DFT results

A neutral Sb vacancy in Ba6RhSb2 (P31m) (27-atom cell) was studied in PBEsol, where its mean outward shift of the defect site's first shell of neighbours equals 0.062 Å and its largest shift of a host atom equals 0.147 Å.

Within r2SCAN+rVV10, a neutral vacancy on the vanadium sublattice in Hf3VCN3 (Amm2) (calculated in a cell of 32 atoms) is found to have a density of states within about 0.4 eV of the Fermi level of 0.213 states/eV per atom, a spin polarisation near the Fermi level of 6.04 %, a net spin moment of the cell of 4.782 μB and a largest spin moment on one atom of 1.639 μB.

Within OFR2, VZn3Ga3 (R-3m) is found to have a density of states within about 0.4 eV of the Fermi level of 0.289 states/eV per atom.

Within MACE-MPA-0 (machine-learned potential), tantalum-site aluminum in TaB2 (P-3m1) (1-in-18 replacement) is found to have a substitution energy of 1.70 eV.

A (010) slab of TiAl5 (C2/m) (slab thickness = 8.5 Å) was studied in PBEsol+DMFT, where its calculated band gap equals 0.00 eV.

The neutral bismuth self-interstitial in La5Rh2Bi (Fmmm) (calculated in a cell of 32 atoms) was studied in HSE06, where its calculated gap between filled and empty levels equals 0.000 eV.

Within r²SCAN, a (100) slab of LaNiSiN (P4/nmm) (slab thickness = 3.8 Å) is found to have a work function of 2.91 eV.

Within BEEF-vdW, Zr6TiVN2 (Cm) is found to have a density of states within about 0.4 eV of the Fermi level of 0.998 states/eV per atom.

A (001) slab of pyrite-type FeTe2 (Pa-3) (slab thickness = 6.2 Å) was studied in PET-OMat-S (machine-learned potential), where its surface energy equals 0.58 J/m2.

The (100) surface of Y3Sc2InN6 (C2/m) (5.0 Å film) was studied in PBEsol, where its work function equals 3.11 eV.

Within PBEsol, the (0001) surface of Cu3Sn (P63/mmc) (6.4 Å film) is found to have a density of states within about 0.2 eV of the Fermi level of 0.395 states/eV per atom.

Within MACE-MPA-0 (machine-learned potential), ScPdCu (Cmcm) is found to have a bulk modulus of 99 GPa.

HfTiIr4Zn2 (P4/mmm) was studied in r²SCAN, where its lattice constant a equals 4.359 Å and its lattice constant c equals 6.201 Å.

Within PBEsol+DMFT, nitrogen-site carbon in V4N2PAs (P-6m2) (1-in-8 replacement) is found to have a largest lasting moment of a d shell in the paramagnet of 0.319 μB and a largest instantaneous moment of a d shell of 1.843 μB.

Li2SeO4 (P4_122) was studied in LDA, where its mean electron effective mass equals 0.78 m_e.

A (001) slab of Zr4TiC5 (I4/mmm) (slab thickness = 11.5 Å) was studied in PET-OMat-S (machine-learned potential), where its surface energy equals 1.53 J/m2.

Within OFR2, rhombohedral BN is found to have a calculated widest gap near the Fermi level of 4.176 eV and a calculated gap between filled and empty levels of 4.176 eV. Experimentally, it has an optical gap of 5.95 eV (3-layer polytype, 8 K, micro-photoluminescence).

Within HISS, the (010) surface of NbVSb4 (Cm) (3.6 Å film) is found to have a calculated band gap of 0.00 eV.

The (110) surface of Ti8C3N2 (C2/m) (15.4 Å film) was studied in GAM, where its density of states within about 0.2 eV of the Fermi level equals 0.715 states/eV per atom.

Within PBEsol, a neutral vacancy on the fluorine sublattice (site 1 of 2) in Rb2PdAgF6 (I4/mmm) (30-atom supercell, referenced to the pure elements) is found to have a formation energy of 2.78 eV.

Ru2Ag3AuO10 (Pmm2) was studied in rev-vdW-DF2, where its volume equals 15.1 Å³/atom.

Within rVV10, Hf3Pt2Se10 (C2/m) is found to have a formation energy of -0.88 eV/atom.

Within PET-OMat-S (machine-learned potential), NbB (I4_1/amd) is found to have a volume of 11.6 Å³/atom. Measurements on NbB (Cmcm) find a volume of 11.39 Å³/atom (diffraction).

La6Sn2NO (Fm-3m) was studied in WC, where its density of states within about 0.4 eV of the Fermi level equals 0.760 states/eV per atom.